Simulation summary

hexagonal Ga1 Pt2 Zr1 in #194 | GGA-PBEsol | volume: 17 Å³/atom
A15 triniobium aluminide in #223 | r²SCAN | volume: 17 Å³/atom
tetragonal Pt1 Rh3 in #139 | GGA-PBEsol | volume: 14 Å³/atom
orthorhombic copper indium telluride (CuInTe2) in #31 | PET-OMat-S (machine-learned potential) | volume: 31 Å³/atom [observed: CuInTe2 (I-42d): volume 29.33 Å³/atom (diffraction)]
trigonal Na1 S2 Sc1 in #156 | vdW-DF2 | volume: 21 Å³/atom
orthorhombic strontium trisulfide (SrS3) in #41 | HSE | volume: 25 Å³/atom
orthorhombic Ca1 Pb1 Sr1 in #62 | GGA-PBEsol | volume: 35 Å³/atom [observed: volume 35.84 Å³/atom (diffraction)]
monoclinic Ag1 Cu1 In2 Te4 in #6, 2 + 2 superlattice | optB88-vdW | volume: 34 Å³/atom
AlB2-type calcium disilicide in #191 | GGA-PBEsol | volume: 20 Å³/atom [observed: CaSi2 (P-3m1): volume 22.25 Å³/atom (diffraction)]
cubic magnesium telluride (MgTe) in #225 | LDA | volume: 25 Å³/atom [observed: MgTe (P63mc): volume 33.00 Å³/atom (diffraction)]
trigonal ordered Ba0.5Sr0.5MgPH in #156, 2 + 2 superlattice | GGA-PBEsol | volume: 19 Å³/atom
hexagonal As1 Cd1 Fr1 in #187 | GGA-PBEsol | volume: 35 Å³/atom
trigonal Al2 Au1 K1 O4 in #164, 2 + 2 superlattice | MACE-MPA-0 (machine-learned potential) | volume: 12 Å³/atom
tetragonal Cu1 Ni1 O2 in #115, 2 + 2 superlattice | r²SCAN | volume: 10 Å³/atom
monoclinic ordered Ta0.5Nb0.5As0.5P0.5 in #6, 2 + 2 superlattice | r²SCAN | volume: 17 Å³/atom
tetragonal Cs2 H2 Pt1 in #139 | vdW-DF2 | volume: 29 Å³/atom